{"compound": "SrCaTi2O6", "space_group": "I-42m", "method": "PBE", "volume per atom [Å³/atom]": 11.9}
{"compound": "2H-NbS2", "space_group": "P63/mmc, no. 194", "system": "two-dimensional structure, 4-layer slab", "method": "r2SCAN", "work function φ [eV]": 6.23}
{"compound": "CsCl-type LiHg", "space_group": "Pm-3m, no. 221", "system": "neutral hydrogen interstitial (H_i), supercell of 32 atoms", "method": "PBE", "density of states N(E) averaged over approximately EF ± 0.4 eV [states/eV per atom]": 0.311}
{"compound": "SnGeSb2Te5", "space_group": "Cm", "system": "neutral Te interstitial, 36-atom cell", "method": "PBEsol", "largest displacement of a host atom [Å]": 0.251}
{"compound": "ordered Hf0.5Ti0.5N", "space_group": "P4/mmm, no. 123", "method": "PBE", "density of states N(E) averaged over approximately EF ± 0.2 eV [states/eV per atom]": 0.409, "average vF [10⁵ m/s]": 7.328}
{"compound": "CaCo2As2", "system": "(101) film, about 11 Å thick (on the ordered crystal's own axes), with Sb for the outermost As", "method": "PBE", "remark": "doubtful: the cell isn't fully relaxed", "density of states N(E) averaged over approximately EF ± 0.2 eV [states/eV per atom]": 0.802, "spin polarisation near the Fermi level [%]": -9.72, "largest atomic spin magnetic moment [Bohr magnetons]": 0.544}
{"compound": "Al2InGa3Sb6", "space_group": "P31m", "system": "Cd substituting for Ga, 1 in 9", "method": "PBE", "remark": "doubtful: it includes the strain energy of another functional's geometry", "ΔE_sub [eV]": 0.53}
{"compound": "rock-salt InAs", "space_group": "Fm-3m", "method": "LDA", "density of states N(E) averaged over approximately EF ± 0.2 eV [states/eV per atom]": 0.605, "average vF [10⁵ m/s]": 8.257}
{"compound": "Co5AgPd", "space_group": "P21/m, no. 11", "method": "PBE", "volume per atom [Å³/atom]": 12.7}
{"compound": "Hf3SnO8", "space_group": "P-43m, no. 215", "system": "neutral interstitial oxygen (O_i), supercell size: 24 atoms, reference: pure elements", "method": "PBE", "remark": "doubtful", "formation energy [eV]": 1.81}
{"compound": "beta-Ga2O3", "space_group": "C2/m", "system": "(100) surface, 12.1 Å film", "method": "revPBE+D3(BJ)", "conduction band minimum below the vacuum level [eV]": 4.96, "lab value": "electron affinity = 4 eV (single crystal, (100) face, photoemission spectroscopy)"}
{"compound": "rock-salt LiH", "system": "lithium-site manganese (Mn_Li), sublattice concentration 1/27", "method": "AM05", "remark": "doubtful: it includes the strain energy of another functional's geometry", "ΔE_sub [eV]": 1.61}
{"compound": "Ge2SiC", "space_group": "Pmn21, no. 31", "method": "PBEsol", "length of lattice vector a [Å]": 3.093, "length of lattice vector b [Å]": 8.086, "unit-cell parameter c [Å]": 4.802, "crystallographic density Dx [g/cm^3]": 5.125, "average nearest-neighbour interatomic distance [Å]": 2.067, "shortest interatomic distance d_min [Å]": 1.865}
{"compound": "Bi2Te2Se", "space_group": "R-3m, no. 166", "system": "two-dimensional structure, 2-layer slab", "method": "PBE", "IP [eV]": 5.05}
{"compound": "ordered Ge2.5Si0.5C", "space_group": "P3m1, no. 156", "method": "r2SCAN+D3(BJ)", "calculated band gap Eg [eV]": 0.00}
{"compound": "rutile (TiO2)", "system": "neutral titanium vacancy (V_Ti), (001) biaxial strain ε = -1%, 48-atom cell, O-rich limit", "method": "MACE-MPA-0 (machine-learned potential)", "formation energy [eV]": 3.65}